Simulation summary

Ir2SnP (space group P21/c) by r2SCAN meta-GGA => bulk modulus 115 GPa
NiPt2Zn4 (space group R-3m) by r2SCAN meta-GGA => bulk modulus 149 GPa
Nb2CTeS (space group P3m1) by r2SCAN+rVV10 => bulk modulus 73 GPa
Sc4RhPd2 (space group R-3m) by r2SCAN meta-GGA => bulk modulus 101 GPa
Cs2ZnP2Se6 (space group P-1) by r2SCAN+rVV10 => bulk modulus 18 GPa
γ-manganese oxyhydroxide (space group P2_1/c) by r2SCAN+U => bulk modulus 109 GPa; vs experiment: bulk modulus = 82.2 GPa (powder, energy-dispersive XRD in a multi-anvil press)
sodium chlorate (space group P2_13) by r2SCAN meta-GGA => bulk modulus 31 GPa; vs experiment: bulk modulus = 25.6 GPa (single crystal, 298 K, from single-crystal elastic constants)
CaRh6P4 (space group P-6m2) by r2SCAN meta-GGA => bulk modulus 213 GPa
barium antimonate (space group P-31m) by r2SCAN meta-GGA => bulk modulus 96 GPa
Sc6PdBi2 (space group P-62m) by r2SCAN meta-GGA => bulk modulus 73 GPa
Ag9In2Sn (space group P4/mmm) by r2SCAN meta-GGA => bulk modulus 91 GPa
BiGaTeO6 (space group P-31c) by r2SCAN meta-GGA => bulk modulus 151 GPa